{"compound": "monoclinic ZrMo2O8", "space_group": "C2/m, #12", "method": "r²SCAN+D3(BJ)", "V/N [Å³ per atom]": 14.7, "experimental value": "ZrMo2O8 (C2/c): volume 13.00 Å³/atom (diffraction)"}
{"compound": "tetragonal ScNaTe2", "space_group": "P-42_1m, #113", "method": "r2SCAN", "V/N [Å³ per atom]": 29.1}
{"compound": "orthorhombic TiSi3C4", "space_group": "Pmm2, #25", "system": "-0.5% biaxial strain in the (001) plane", "method": "MS1", "V/N [Å³ per atom]": 11.0}
{"compound": "YSc2", "space_group": "R-3m", "method": "optB86b-vdW", "V/N [Å³ per atom]": 26.1}
{"compound": "rhombohedral Ge3In2S6", "space_group": "R3m, #160", "method": "r²SCAN+rVV10", "V/N [Å³ per atom]": 22.0}
{"compound": "AuSeH", "space_group": "P-1", "method": "rVV10", "remark": "doubtful: it relaxed to a cell whose proportions differ from the given one's by over 8%", "V/N [Å³ per atom]": 21.3}
{"compound": "NbVFe2Sb2", "space_group": "P-4m2", "method": "PET-OMat-S (machine-learned potential)", "V/N [Å³ per atom]": 17.0}
{"compound": "trigonal AlBNP", "space_group": "P3m1, #156", "system": "at 5 GPa", "method": "PBEsol", "V/N [Å³ per atom]": 11.1}
{"compound": "hexagonal HfTe2", "space_group": "P6_3mc, #186", "system": "at 6 GPa", "method": "rVV10", "V/N [Å³ per atom]": 27.7}
{"compound": "cubic Pb6SiO8", "space_group": "F-43m, #216", "method": "r²SCAN+rVV10", "V/N [Å³ per atom]": 19.6}
{"compound": "rhombohedral Ga5PAs3Sb", "space_group": "R3m, #160", "system": "+2.25% uniaxial strain along [11-20]", "method": "GFN1-xTB (tight binding)", "V/N [Å³ per atom]": 24.9}
{"compound": "rhombohedral AlN", "space_group": "R3m, #160", "method": "N12", "V/N [Å³ per atom]": 10.1, "experimental value": "AlN (P63mc): volume 10.43 Å³/atom (diffraction)"}
{"compound": "SiH3Br", "space_group": "Cmc21", "system": "at 4 GPa", "method": "r²SCAN+D3(BJ)", "V/N [Å³ per atom]": 13.5}
{"compound": "monoclinic AgZnGaS3", "space_group": "Cm, #8", "method": "PBEsol", "V/N [Å³ per atom]": 20.4}
{"compound": "GaAl3P3Sb", "space_group": "Cm", "method": "HSE06", "V/N [Å³ per atom]": 22.5}
{"compound": "Ga7AlS8", "space_group": "P3m1", "system": "+0.5% uniaxial strain along [11-20]", "method": "r²SCAN+D3(BJ)", "V/N [Å³ per atom]": 21.6}